Formula; Symmetry; Case; Theory; Remark; Magnetization M [Bohr magnetons per atom]; experiment
Co4Ni3Ga; I4/mmm; +0.5% biaxial strain in the (001) plane; r2SCAN; -; 1.09; -
VTi₂HfO₈; C222, no. 21; +1.6% biaxial strain in the (100) plane; PBEsol; -; 0.08; -
Mn₂TiS₆; C2/m, no. 12; -; rev-vdW-DF2+SOC; -; 0.61; -
UNi2Ge2; I4/mmm; -; LDA; -; 0.00; -
ZnFeMnW; F-43m, no. 216; -; LDA; -; 0.17; -
MnS; P42/mnm; at 5 GPa; HSE06; -; 0.00; -
B20-type MnGe; -; spins up-up-down-down; r2SCAN; -; 0.00; MnGe (cubic B20 (FeSi type), P213): saturation moment per atom = 1 μB (ceramic, high-field magnetisation)
CsScFe2F10; Pmma; -; PBE+U; -; 0.00; -
In₂CoSr₂O₆; C2/m, no. 12; -; PBEsol+SOC; -; 0.28; -
SnMn₃; Fm-3m, no. 225; -1.5% uniaxial strain along [001]; HSE06; not the ground state; 3.10; -
PuI3; -; sheet; BLYP+U; -; 1.25; -
VK₂I₅Br; I4mm, no. 107; -; HSE06; -; 0.11; -
RuMnSi₂; P2₁, no. 4; -; PBEsol; -; 0.22; -
Ni₃SmB₂; P6/mmm, no. 191; -; rMS-RPBEl; -; 1.00; -
Ga₃AgFe₂; P4/mmm, no. 123; spins alternating (110) planes; HSE06; -; 0.00; -
GaMn₄C₂As; P-6m2, no. 187; spins ferromagnetic; r2SCAN; -; 1.17; -
NiPtFe₃Mn; Pm, no. 6; -; vdW-DF2; -; 1.57; -
Mn3Ir4; I4/mmm; -; PBEsol; doubtful; 0.10; -
Fe3Al2; Fdd2; -; r2SCAN; -; 1.42; -
TiCuF₆; Immm, no. 71; on the lattice of CuZrF6; optB88-vdW; -; 0.00; -
SmSF; P4/nmm, no. 129; at 4 GPa; r2SCAN+SOC; -; 1.66; -
FeMn₄Ge; Cmmm, no. 65; -; PBEsol; doubtful; 0.57; -
Co₃Ir; Imm2, no. 44; +0.8% biaxial strain in the (001) plane; HSE06; -; 1.72; -
Ni₃Pt₅Fe₂; C2/m, no. 12; -; MVS; -; 1.08; -